{"formula": "CsCl-type caesium iodide", "expt.": "bulk modulus 12.6 GPa (295 K, average of room-temperature measurements in Landolt-Börnstein)", "xc": "BLYP", "B_0 [GPa]": 8}
{"formula": "cubic Laves phase GdAl2", "expt.": "saturation moment per atom 2.3 μB (MgCu2 type (C15), 0 K)", "xc": "r²SCANh", "magnetic moment [μB per atom]": 2.47}
{"formula": "Cs2AgVS4", "sg": "No. 70", "xc": "PBE0", "formation energy from the elements [eV per atom]": -1.12}
{"formula": "Sr(NO3)2 (strontium dinitrate)", "sg": "No. 205", "expt.": "shear modulus 13.8 GPa (298 K, Hill average of single-crystal elastic constants), Young's modulus 36 GPa (298 K, Hill average of single-crystal elastic constants), Poisson's ratio 0.347 (293 K, Hill average of single-crystal elastic constants), C11 42.55 GPa (cubic, single crystal, 293 K), C12 29.21 GPa (293 K, ultrasonic)", "xc": "r²SCAN+D3", "effective isotropic shear modulus μ [GPa]": 14.8, "Young's modulus of a randomly oriented polycrystal [GPa]": 39.3, "isotropic transverse contraction ratio": 0.333, "elastic constant C11 [GPa]": 51.1, "elastic constant C12 [GPa]": 33.4, "elastic constant C13 [GPa]": 33.4}